Computed values

| crystal | symmetry | method | remark | net magnetic moment μ [Bohr magnetons per atom] | lab value |
|---|---|---|---|---|---|
| L21 SnZrCo2 | - | r2SCAN meta-GGA | - | 0.50 | saturation moment per atom = 0.453 μB (Heusler) |
| HgSn2Bi2 | I4/mmm | r²SCAN+rVV10 | - | 0.00 | - |
| Heusler AlTaNi2 | - | r²SCAN+rVV10 | - | 0.00 | - |
| indium molybdenum oxide (In6MoO12) | R-3 | HSE06 hybrid DFT | - | 0.00 | - |
| CaZnF4 | I41/a | HSEsol | - | 0.00 | - |
| PtTe2 | P-3m1 | optB86b-vdW | - | 0.00 | - |
| CuHg2GaS4 | I-4 | r²SCAN+rVV10 | - | 0.00 | - |
| ScFe2 | Fd-3m | r2SCAN meta-GGA | - | 1.11 | ScFe2 (P63/mmc): saturation moment per atom = 0.7733 μB (powder, 4 K, magnetometry) |
| LaRu2Al2B | P4/mmm | r2SCAN meta-GGA | - | 0.00 | - |
| HfRhZn | Pnma | r²SCAN+rVV10 | - | 0.00 | - |
| ecandrewsite (TiZnO3) | - | vdW-DF3-opt2 | - | 0.00 | - |
| lithium ruthenium fluoride (LiRuF6) | R-3 | r2SCAN meta-GGA | - | 0.00 | - |
| ZrNb2C3 | Immm | revTPSS | - | 0.00 | - |
| niobium gallium boride (Nb5GaB2) | I4/mcm | r2SCAN meta-GGA | - | 0.00 | - |
| Y3Zr2N4 | P-3m1 | rev-vdW-DF2 | - | 0.00 | - |
| scandium zirconium oxide (Sc2ZrO5) | Pnma | r2SCAN meta-GGA | - | 0.00 | - |
| SbTe | P-3m1 | vdW-DF-cx | - | 0.00 | - |
| In3Te2S2 | C2/m | r2SCAN meta-GGA | - | 0.00 | - |
| barium zinc tungsten oxide (Ba2ZnWO6) | Fm-3m | r²SCAN0 | - | 0.00 | - |
| In4SbP3 | Amm2 | r²SCAN+rVV10 | - | 0.00 | - |
| Y3Ru intermetallic | Pnma | DFT (PBEsol) | - | 0.00 | - |
| B2 TcTi | - | r2SCAN meta-GGA | - | 0.00 | - |
| nickel aluminum oxide (Ni3AlO6) | R3 | r2SCAN meta-GGA | the magnetic order is undecided | 0.30 | - |
| wurtzite ZnTe | P63mc | r²SCAN+rVV10 | - | 0.00 | - |